Computed values

L21 Co2MnSb, at a pressure of 3 GPa | r²SCAN | electronic DOS in a window of about ±0.2 eV centered on the Fermi energy 0.191 states/eV per atom | mean Fermi velocity ⟨vF⟩ 8.346 10⁵ m/s | spin polarization ratio near the Fermi energy 99.93 % | maximum site-projected spin moment 3.649 μB
TiRh3 (space group No. 221), ε_[111] = -3%, uniaxial | MS2 | electronic DOS in a window of about ±0.2 eV centered on the Fermi energy 0.762 states/eV per atom | mean Fermi velocity ⟨vF⟩ 4.493 10⁵ m/s
Ti2Co (space group No. 139) | HSE06 | magnetic moment 0.17 μB per atom
Au4Ca4BiSb3 (space group No. 215) | HSE06 | heat of formation -0.85 eV per atom
Ca2CrSbO6 (space group No. 12) | HISS | computed energy band gap 4.86 eV
CaMg2Pd3 (space group No. 123), lattice fixed to that of CaMg2Ag3 | optPBE-vdW | lowest optical-branch frequency at the BZ center (negative for an imaginary mode) 54.71 cm⁻¹
Zn6TaV3O16 (space group Cm) | HSE06 | computed energy band gap 4.68 eV
CdS (space group No. 186), at a pressure of 3 GPa | GGA-PBEsol (remark: without LO-TO splitting) | highest optical phonon frequency at Γ 315 cm⁻¹; vs experiment: CdS (F-43m): highest zone-centre phonon = 246 cm⁻¹ (film, 4.1 nm, 100 K, in situ resonant Raman)
Ti2Ag (space group No. 139) | r²SCAN | in-plane ρ0 × λ (⊥ c) 18.42 10⁻¹⁶ Ω m² | ρ0 × λ (∥ c) 11.00 10⁻¹⁶ Ω m²
Zr3B4 (space group No. 71), lattice fixed to that of Nb3B4 | HSE06 | computed energy band gap 0.00 eV
tetragonal WO3 (space group No. 130), ε_[110] = -1.5%, uniaxial | HSE06 | volume per atom 13.5 A^3/atom; vs experiment: unstrained WO3 (P4/ncc): volume = 13.74 Å³/atom (diffraction)
Sr2Ir2GaSi (space group P4mm) | vdW-DF3-opt1 | heat of formation -0.66 eV per atom
In2Bi2Se5 (space group P-3m1) | r2SCAN+D4 (remark: doubtful: it includes the strain energy of another functional's geometry) | heat of formation -0.48 eV per atom
In2GaAlSb4 (space group No. 82) | PET-MAD-S 1.6 (machine-learned potential) (remark: without LO-TO splitting) | highest optical phonon frequency at Γ 304 cm⁻¹
SbScS2Te (space group Cm) | r2SCAN+D3(BJ) | hole effective mass (harmonic mean over directions) 0.401 mₑ | highest Gamma-point phonon wavenumber of the calculated cell 323.1 cm⁻¹
Ta4W4TiRu (space group No. 2) | GGA-PBEsol | computed energy band gap 0.00 eV
MgAg3B (space group No. 194) | HSE06 | electronic DOS in a window of about ±0.2 eV centered on the Fermi energy 0.122 states/eV per atom
chalcopyrite ZnSiN2, (001) biaxial strain, ε = +1% | HSE06+BSE | n at 589 nm including e–h interaction 2.342; vs experiment: ZnSiN2 (Pna21): refractive index = 2.18 (film, at 676.4 nm, in the basal plane, TM guided mode, assumed to be n_y)
LaZnSi (space group No. 187), (0001) biaxial strain, ε = +3% | r2SCAN-L | electronic DOS in a window of about ±0.2 eV centered on the Fermi energy 0.685 states/eV per atom | mean Fermi velocity ⟨vF⟩ 3.317 10⁵ m/s | strain-induced change in total energy 20.43 meV atom⁻¹ | mean biaxial stress (tension positive) 5.129 GPa
CaAg2Ga3 (space group No. 191) | WC | electronic DOS in a window of about ±0.2 eV centered on the Fermi energy 0.271 states/eV per atom
Li2NaInCl6 (space group No. 146), (10-10) biaxial strain, ε = -0.8% | r²SCAN | computed energy band gap 4.35 eV
TaSi3C4 (space group R3m) | mBEEF | volume per atom 11.2 A^3/atom
Y3CuSi2Al3 (space group No. 189) | MS0 | electronic DOS in a window of about ±0.2 eV centered on the Fermi energy 0.446 states/eV per atom
Ga2B2AsP3 (space group No. 6) | GGA-PBEsol | lowest optical-branch frequency at the BZ center (negative for an imaginary mode) 73.29 cm⁻¹